Computed values

When La$_{2}$GaScO$_{6}$ (No. 123) is calculated with MACE-MPA-0 (machine-learned potential), the lowest optical phonon at the zone centre (negative if imaginary) is -114.6 cm⁻¹. We ran r²SCAN on Sn$_{7}$Ge$_{3}$Si$_{6}$ (No. 6) ((010) in-plane biaxial strain of +3%, no out-of-plane cell relaxation) and found that its density of states within about 0.4 eV of the Fermi level is 0.150 states/eV per atom, its energy relative to the unstrained cell is 20.36 meV/atom and its mean in-plane stress, positive in tension is 3.906 GPa. We ran HSE06 on SnSiGe2 (P-4m2) (+2.4% uniaxial strain along [001]) and found that its calculated smallest direct gap is 0.356 eV. We ran MACE-MPA-0 (machine-learned potential) on GaIn2N3 (P3m1) and found that its volume is 14.7 Å³/atom. We ran LAK on VTaNbC$_{3}$ (No. 107) and found that its density of states within about 0.2 eV of the Fermi level is 0.397 states/eV per atom. When Ta$_{5}$NbN$_{3}$ (No. 8) (+1% isotropic strain within the (001) plane) is calculated with r²SCAN, the volume is 13.5 Å³/atom. When Cu2O (Pn-3m) (+0.8% biaxial strain in the (001) plane) is calculated with PBEsol, the lowest optical phonon at the zone centre (negative if imaginary) is 60.68 cm⁻¹. When Al$_{5}$P$_{4}$As (No. 82) is calculated with PET-OMat-S (machine-learned potential), the elastic constant C44 is 58.20 GPa. We ran PET-OMat-S (machine-learned potential) on MoAl$_{5}$ (No. 167) and found that its formation energy is -0.24 eV/atom. We ran LDA on zinc-blende SnTe and found that its energy relative to the rocksalt structure is 389.6 meV/atom. When Mg$_{2}$Cd$_{4}$ZnHgTe$_{8}$ (No. 44) ((001) in-plane biaxial strain of +2%, no out-of-plane cell relaxation) is calculated with CHGNet 0.3.0 (machine-learned potential), the energy relative to the unstrained cell is 5.679 meV/atom and the mean in-plane stress, positive in tension is 1.262 GPa. We ran MACE-MPA-0 (machine-learned potential) on zinc-blende ZnS (F-43m) and found that its energy relative to the R3m structure is -2.47 meV/atom. When NbVN$_{2}$ (No. 174) (+1.5% isotropic strain within the (0001) plane) is calculated with PET-OMat-S (machine-learned potential), the volume is 10.2 Å³/atom. We ran PBE on CuMnO$_{2}$ (No. 2) (at a pressure of 1.5 GPa) and found that its mean electron effective mass is 0.90 m_e. When AlBNSb (No. 187) is calculated with PBE+D3(BJ) (remark: doubtful), the elastic constant C44 is 15.95 GPa and the Poisson's ratio (Hill average) is 0.262. We ran HSE06 on Sn$_{2}$GeSi$_{3}$Sb$_{8}$ (No. 6) and found that its calculated band gap is 0.00 eV. When CdSnO$_{2}$ (No. 99) (in the MgSnO$_{2}$ lattice) is calculated with LDA, the mean electron effective mass is 0.32 m_e. We ran HSE06 on a free-standing 2D crystal of Ge$_{4}$S$_{2}$SeTe (remark: doubtful) and found that its ionization energy is 4.43 eV. In experiments on unstrained Sc2O3 (bixbyite, Ia-3), the band gap is 6.3 eV. We ran PBEsol on Sc$_{2}$O$_{3}$ (No. 167) (uniaxial strain ∥ [1$\bar{1}$00]: -1%) and found that its calculated smallest direct gap is 4.302 eV. When In$_{3}$AlO$_{6}$ (No. 146) (+1.5% isotropic strain within the (11$\bar{2}$0) plane) is calculated with MACE-MPA-0 (machine-learned potential), the energy relative to the unstrained cell is 4.309 meV/atom and the mean in-plane stress, positive in tension is 3.769 GPa. When Rb$_{5}$CuSe$_{3}$ (No. 189) is calculated with PBE, the calculated band gap is 0.37 eV. When Ti2ZrMoC4 (C2/m) is calculated with TPSS, the density of states within about 0.2 eV of the Fermi level is 0.339 states/eV per atom. We ran rev-vdW-DF2 on GaB$_{5}$N$_{3}$Sb$_{3}$ (No. 187) and found that its formation energy is 1.20 eV/atom. Experiment gives unstrained CsTlCl3 (perovskite) an optical gap of 2.5 eV (approximate value). We ran PBE on CsTlCl3 (Fm-3m) (-2% uniaxial strain along [111]) and found that its calculated band gap is 1.01 eV. Experiment gives Rb2SnCl6 (Fm-3m) an optical gap of 4.42 eV (powder, diffuse reflectance). When vacancy-ordered double perovskite Rb$_{2}$SnCl$_{6}$ is calculated with AM05, the calculated smallest direct gap is 2.299 eV. When PbZrO3 (P4mm) is calculated with PBEsol, the hole mass (harmonic mean over directions) is 0.565 m_e. When PtAuCu$_{2}$Zn$_{4}$ (No. 47) (in the CoAuCu$_{2}$Zn$_{4}$ lattice) is calculated with WC, the density of states within about 0.2 eV of the Fermi level is 0.263 states/eV per atom. When CuAl3 (P4/mmm) is calculated with MACE-MPA-0 (machine-learned potential), the volume is 15.1 Å³/atom. When CdZnGa$_{4}$O$_{8}$ (No. 216) ((110) in-plane biaxial strain of -3.6%, no out-of-plane cell relaxation) is calculated with HSE06@PBE, the calculated band gap is 3.99 eV. Experimentally, unstrained SiC (6H, P63mc) has a = 3.081, c = 15.17 Å (300 K). Experimentally, unstrained SiC (α (6H), P63mc) has a density of 3.2 g/cm³. We ran PBEsol on 6H-SiC (P63mc) (+1.2% biaxial strain in the (11-20) plane) and found that its lattice constant a is 3.105 Å, its lattice constant c is 15.30 Å, its density is 3.152 g/cm³, its mean distance to the nearest neighbour is 1.894 Å, its shortest distance from Si to its first shell of neighbours is 1.893 Å and its longest distance from Si to its first shell of neighbours is 1.914 Å. When Fe$_{2}$PtMn$_{9}$ (No. 123) (+3% axial strain along [100] at fixed cross-section) is calculated with SevenNet-0 (machine-learned potential), the energy relative to the unstrained cell is 4.826 meV/atom and the uniaxial stress, positive in tension is 3.968 GPa. We ran revPBE on HfNb$_{3}$O$_{8}$ (No. 12) (remark: doubtful: it includes the strain energy of another functional's geometry) and found that its formation energy is -2.52 eV/atom.